Compound  Symmetry  System  expt.  Method  Remark  Result
Fe-Co-Ni compound Fe$_7$Co$_5$Ni$_2$  P2/m, monoclinic  +2% biaxial strain in the (001) plane  -  WC  -  density of states within about 0.4 eV of the Fermi energy 0.924 states/eV per atom; spin polarization near the Fermi level -62.58 %; largest single-site spin moment (m$_{max}$) 2.747 μB
Au2Ni2Pd2InGe  P3m1  at 6 GPa  -  GGA-PBEsol  doubtful  density of states within about 0.4 eV of the Fermi energy 0.751 states/eV per atom
paramelaconite (Cu$_4$O$_3$)  -  -4.5% biaxial strain in the (001) plane, other dimensions held  Cu4O3 (I41/amd): ordered moment 0.46 μB (for Cu, on Cu²⁺, the only magnetic site, by neutron diffraction, on a natural single crystal)  WC  -  density of states within about 0.4 eV of the Fermi energy 0.445 states/eV per atom; spin polarization near the Fermi level 5.17 %; largest single-site spin moment (m$_{max}$) 0.188 μB
Ir3AgCu4Al8  Cm  -0.5% biaxial strain in the (100) plane  -  GGA-PBE  -  density of states within about 0.4 eV of the Fermi energy 0.307 states/eV per atom; strain energy 0.604 meV/atom; mean in-plane stress (negative in compression) -1.205 GPa
CaCl2-type VO$_2$  -  -  -  GGA-PBE  -  density of states within about 0.4 eV of the Fermi energy 0.545 states/eV per atom; spin polarization near the Fermi level 85.44 %; largest single-site spin moment (m$_{max}$) 1.051 μB; relative total energy (I4/m phase taken as zero) -35.62 meV/atom
Ge1 Ni8 Si7  Pm, monoclinic  +1.5% biaxial strain in the (100) plane  -  GGA-PBEsol  -  density of states within about 0.4 eV of the Fermi energy 0.293 states/eV per atom; strain energy 3.951 meV/atom; mean in-plane stress (negative in compression) 3.059 GPa
W$_3$Mo$_5$N$_8$ (tungsten molybdenum nitride)  P-3m1, trigonal  -1% biaxial strain in the (0001) plane  -  GGA-PBE  -  density of states within about 0.4 eV of the Fermi energy 0.383 states/eV per atom
CrTaC$_2$ (chromium tantalum carbide)  R-3m, rhombohedral  spins alternating (11-20) planes  -  GGA-PBEsol  -  density of states within about 0.4 eV of the Fermi energy 0.447 states/eV per atom; largest single-site spin moment (m$_{max}$) 1.579 μB; energy referenced to the state obtained from a ferromagnetic (FM) initial guess -12.26 meV per Cr atom
Co-Au-In compound CoAuIn$_2$  Cmmm, orthorhombic  -  -  r2SCAN+rVV10  doubtful: the average over energy may be far from the value at the Fermi level itself, and can even change the other way  density of states within about 0.4 eV of the Fermi energy 0.402 states/eV per atom; spin polarization near the Fermi level -27.84 %
HfTi$_3$N$_2$ (hafnium titanium nitride)  Pmn2$_1$, orthorhombic  -  -  GGA-PBEsol  -  density of states within about 0.4 eV of the Fermi energy 0.507 states/eV per atom
W$_2$Mo$_5$N$_7$ (tungsten molybdenum nitride)  P-6m2, hexagonal  +3% biaxial strain in the (0001) plane  -  r2SCAN meta-GGA  -  density of states within about 0.4 eV of the Fermi energy 0.598 states/eV per atom; strain energy 37.56 meV/atom; mean in-plane stress (negative in compression) 18.73 GPa
Zr-Al-In-Sn compound Zr$_{10}$AlIn$_6$Sn  P-31m, trigonal  -  -  vdW-DF-cx  -  density of states within about 0.4 eV of the Fermi energy 0.982 states/eV per atom